monoclinic Ca2Nb2O7 (C2/m, no. 12) by vdW-DF-C09 (remark: doubtful: it includes the strain energy of another functional's geometry) => E_f -3.16 eV per atom [experiment: Ca2Nb2O7 (P21): formation enthalpy = -3346 kJ/mol (298.15 K)]
tetragonal ordered Ba2.5Sr0.5LaIn4 (I4/mmm, no. 139) by WC (remark: doubtful: it includes the strain energy of another functional's geometry) => E_f -0.51 eV per atom
tetragonal TiNi4Sn3 (I4/mmm, no. 139) by DFT-PBEsol => E_f -0.27 eV per atom
tetragonal NbRu2Pt (P4/mmm, no. 123) by RPA@r²SCAN => E_f -0.42 eV per atom
triclinic Sn4BiAs2 (P1, no. 1) by rev-vdW-DF2 (remark: doubtful: it includes the strain energy of another functional's geometry) => E_f 0.04 eV per atom
orthorhombic ScB4N5 (Imm2, no. 44) by PET-MAD-S 1.6 (machine-learned potential) => E_f -1.10 eV per atom
tetragonal Ru4PtGa5 (P4/mmm, no. 123) by DFT-r2SCAN => E_f -0.40 eV per atom
tetragonal ordered MgHf0.5Zr0.5IrGa (P-4m2, no. 115) by optB88-vdW (remark: doubtful: it includes the strain energy of another functional's geometry) => E_f -0.54 eV per atom
tetragonal TiSiSe (P4/nmm, no. 129) by RPA@r²SCAN (remark: doubtful: it includes the strain energy of another functional's geometry) => E_f -0.89 eV per atom
orthorhombic CuIn5 (Cmmm, no. 65) by DFT-PBEsol => E_f 0.12 eV per atom
Ti5Cu3Al2 (P3m1) by TM (remark: doubtful: it includes the strain energy of another functional's geometry) => E_f -0.02 eV per atom
Mg2Hg2S3Se (R3m) by PET-OMat-S (machine-learned potential) => E_f -0.75 eV per atom
tetragonal Li2BaNb2O7 (I4/mmm, no. 139) by DFT (LDA) (remark: doubtful: it includes the strain energy of another functional's geometry) => E_f -3.02 eV per atom
tetragonal CsMg4SbAs2 (P4/mmm, no. 123) by MACE-MPA-0+D3(BJ) (machine-learned potential) => E_f -0.55 eV per atom
Cs2RuF6 (Fm-3m) by LAK (remark: doubtful: it includes the strain energy of another functional's geometry) => E_f -2.71 eV per atom
rhombohedral ZnIrF6 (R-3, no. 148) by DFT-r2SCAN => E_f -2.01 eV per atom
triclinic H3S2 (P1, no. 1) by r²SCAN+D3(BJ) => E_f -0.18 eV per atom
monoclinic Ca4Zn2As2BiSb (Cm, no. 8) by DFT-r2SCAN => E_f -1.00 eV per atom
MnFe2PtCo2 (Cmmm) by DFT-PBEsol => E_f -0.02 eV per atom
Ti2MnPt2CoAl2 (C222), C222 order by DFT-r2SCAN (remark: doubtful) => E_f -0.80 eV per atom
cubic Sr2ScAuO6 (Fm-3m, no. 225) by DFT-r2SCAN => E_f -2.33 eV per atom
cubic RbSrRhF6 (F-43m, no. 216) by WC => E_f -2.54 eV per atom
SrY3Mg4 (P4/mmm) by DFT-HSE06 => E_f -0.08 eV per atom
monoclinic Li2TaO3 (C2/c, no. 15) by DFT-PBEsol => E_f -2.43 eV per atom